{"compound": "BaCaAg2Te2F2", "space_group": "P4mm, tetragonal", "system": "3 GPa", "method": "PET-OMat-S (machine-learned potential)", "volume [Å³/atom]": 22.2}
{"compound": "white tin (elemental tin)", "system": "uniaxially strained by -1.5% along [110]", "lab value": "unstrained Sn (I41/amd): volume 27.05 Å³/atom (diffraction)", "method": "PET-OMat-S (machine-learned potential)", "volume [Å³/atom]": 28.3}
{"compound": "Cd3Zn2S4Te", "space_group": "R3m, rhombohedral", "method": "PET-MAD-S 1.6 (machine-learned potential)", "volume [Å³/atom]": 24.7}
{"compound": "GaSc3AlN5", "space_group": "P1", "method": "hybrid DFT (HSE06)", "volume [Å³/atom]": 12.9}